HSE06 gives Nb₄W [R3̄m] a density of states within about 0.2 eV of the Fermi level of 0.905 states/eV per atom.
PBEsol gives Ba₂AuP [R3̄m] a bulk modulus of 30 GPa.
r²SCAN gives Al₆P₂AsSb₃ [P3m1] (+1.5% (112̄0) biaxial strain) a calculated smallest direct gap of 0.574 eV.
PBEsol predicts that orthorhombic LaTaO₄ has an elastic Debye temperature of 416.4 K.
PBEsol predicts that Sc₄PtAg₃ [P4/mmm] has a lowest optical phonon at the zone centre (negative if imaginary) of 55.53 cm⁻¹.
r²SCAN predicts that SiC [P3m1] (+3% biaxial strain in the (11-20) plane) has a calculated band gap of 1.83 eV. In the lab, unstrained SiC (phase not stated) shows a band gap of 2.3 eV (298 K, one of two polymorphs).
HSE12 predicts that Cs₂VF₄ [I4/mmm] has a largest spin moment on one atom of 2.448 μB.
r²SCAN predicts that Fe₅Ir [C2/m] has a volume of 12.3 Å³ per atom.
r²SCAN gives CaLaAsSe [R3m] a mean electron mass of 0.36 electron masses.
PBEsol+DMFT gives MnFe₂ZnN [P4/mmm] (+1% (110) biaxial strain) a calculated band gap of 0.00 eV.
TPSS gives WNb [P2₁/m] (with the lattice vectors of TaNb) a density of states within about 0.2 eV of the Fermi level of 0.805 states/eV per atom and a mean Fermi velocity of 5.297 10⁵ m/s.
PBEsol predicts that AlAsO4 [I-4] has a volume of 16.3 Å³ per atom. Experiment gives AlAsO4 (P3121) a volume of 13.68 Å³/atom (diffraction).
Hartree-Fock+SOC gives SrPb₃S₄ [R3̄m] (+0.5% uniaxial strain parallel to [11̄00]) a volume of 29.7 Å³ per atom.
PBEsol gives Ti₂GaC [R3m] a density of states within about 0.2 eV of the Fermi level of 0.323 states/eV per atom, a mean Fermi velocity of 4.374 10⁵ m/s, a shear modulus (Hill average) of 111.5 GPa, a Young's modulus (Hill average) of 267.7 GPa, an elastic constant C11 of 319.0 GPa and an elastic constant C12 of 76.50 GPa.
r2SCAN+rVV10 gives In5AlSb6 [P3m1] a volume of 33.7 Å³ per atom.
PBEsol predicts that ordered Sn₀.₅Si₀.₅HfO₄ [Cmmm] has a mean electron mass of 0.39 electron masses.